As1 Fe3 in Pm-3m, cubic
functional: SOGGA
magnetic moment: 1.5 Bohr magnetons per atom

Nb3 O10 V1 in P1, triclinic
functional: AK13
computed direct gap E_g,dir: 2.369 eV

Fe7 Ni2 in P-3m1, trigonal
functional: PET-OMat-S (machine-learned potential)
bulk modulus: 159 GPa

Al4 Ge1 Ni5 in P4/mmm, tetragonal
functional: PBEsol+DMFT
maximum PM-phase persistent d-shell moment: 0.051 μ_B
maximum equal-time d-shell moment: 0.954 μ_B
effective mass enhancement: 1.156

Hf7 O30 W6 in P3, trigonal
functional: r2SCAN+rVV10
formation energy per atom: -2.9 eV per atom

Mg6ZnGa2 in P-62m
functional: r²SCAN
bulk modulus: 51 GPa

Si1 Ta8 in I4/mmm, tetragonal
functional: mBEEF
mean density of states in a window of roughly ±0.2 eV centred on E_F: 0.867 states/eV per atom

KCN5O2 in Cc, -1.5% biaxial strain in the (001) plane
functional: PET-MAD-S 1.6 (machine-learned potential)
E(ε) − E(0): 0.346 meV/atom
mean in-plane stress (negative in compression): -0.315 GPa

Bi2 Ge2 S5, 2D slab
functional: HSE12s
E_vac − E_VBM: 6.2 eV

ordered FeSi₀.₂₅Ge₀.₇₅ in Im-3m, cubic
functional: PBEsol
computed energy band gap: 0.0 eV

F8 Li2 Lu1 Yb1 in I-4, tetragonal
functional: HSE06
remark: 4f levels left out
computed direct gap E_g,dir: 10.22 eV

Al3 Bi2 P1 in P4/mmm, tetragonal
functional: HISS
mean atomic volume: 21 Å³ per atom

ordered LaAs₀.₁₂₅P₀.₃₇₅Sb₀.₅ in I4/mmm, tetragonal, at the lattice parameters of Y₈AsP₃Sb₄
functional: r²SCAN
nearest-neighbor distance averaged over all atoms: 2.981 Å
mean bond length between the La site and its 6 nearest neighbours: 2.991 Å

Pt6 Si1 Sr2 in C2/m, monoclinic
functional: HSE06
remark: doubtful: it includes the strain energy of another functional's geometry
formation energy per atom: -0.8 eV per atom

VSi2C3 in Cmc21, Cmc21 order with 33% unlike pairs
functional: MN15-L
mean density of states in a window of roughly ±0.4 eV centred on E_F: 0.266 states/eV per atom

Co2 Fe1 Pt5 in Cmmm, orthorhombic
functional: SevenNet-0 (machine-learned potential)
lowest optical phonon frequency at Γ (imaginary shown as negative): 43.92 cm⁻¹

Sr3Sc2O6 in I4/mmm, +2.25% shear strain between [100] and [001]
functional: r2SCAN+rVV10
orientationally averaged effective hole mass (harmonic average): 1.293 m_e

Ag4Sn2BiSb in F222
functional: AM05
mean density of states in a window of roughly ±0.2 eV centred on E_F: 0.459 states/eV per atom

ordered In₂BiSe₀.₅S₀.₅ in I-4m2, tetragonal
functional: OFR2
computed energy band gap: 0.0 eV

Cu2 Ti2 V1 Zr3 in C2, monoclinic
functional: PET-OMat-S (machine-learned potential)
lowest optical phonon frequency at Γ (imaginary shown as negative): 82.01 cm⁻¹

Ag1 La1 Mg1 Sn2 in I-4m2, tetragonal
functional: PET-MAD-S 1.6 (machine-learned potential)
remark: without LO-TO splitting
highest phonon wavenumber at q = 0 (without LO–TO splitting): 244 cm⁻¹

B2 CoSi
functional: LDA
remark: doubtful: the cell is unstable against strain in DFT
G_VRH: 30.86 GPa
E_VRH: 88.81 GPa
elastic tensor component C11: 247.7 GPa
elastic tensor component C12: 238.9 GPa
elastic tensor component C44: 82.99 GPa
ν (Hill average): 0.439

ThSi2-type YSi₂, +1% isotropic strain within the (110) plane
functional: MN12-SX
computed energy band gap: 0.0 eV
lab value: unstrained YSi2 (phase not stated): band gap 0 eV (metallic, no gap)

SnReS4 in C2/m
functional: rSCAN
magnetic moment: 0.4 Bohr magnetons per atom

C5 Ti2 W1 Zr2 in R3m, rhombohedral, R3m ordering, 25% unlike pairs
functional: HSE06
remark: doubtful: it includes the strain energy of another functional's geometry
configurational energy relative to the ordered R-3m structure containing 0% unlike pairs: 7.603 meV/atom

Bi1 Ge1 Sb1 Te4, 2D slab
functional: GW (G0W0@r2SCAN)
computed direct gap E_g,dir: 0.951 eV

C₅H₅FIN in P2₁/m, monoclinic
functional: LDA
remark: doubtful: it includes the strain energy of another functional's geometry
formation energy per atom: -0.3 eV per atom

ordered PbS₀.₇₅Te₀.₂₅ in C2/m, monoclinic, +0.75% [100] uniaxial strain
functional: r²SCAN
average electron effective mass: 0.17 m_e

Ga5As2Bi3 in I-4m2
functional: rSCAN
mean density of states in a window of roughly ±0.2 eV centred on E_F: 0.045 states/eV per atom

Co1 Mn3 Ta2 in R-3m, rhombohedral
functional: PBEsol
mean atomic volume: 13 Å³ per atom

Pd1 Te1 in P6₃mc, hexagonal
functional: rSCAN
mean atomic volume: 26 Å³ per atom
lab value: Pd1 Te1 (P63/mmc): volume 21.17 Å³/atom (diffraction)

Co2 Rh3 Ru3 in Pmm2, orthorhombic, +4.5% [010]/[001] shear strain
functional: PBEsol+DMFT
maximum PM-phase persistent d-shell moment: 0.652 μ_B
maximum equal-time d-shell moment: 1.639 μ_B
effective mass enhancement: 1.548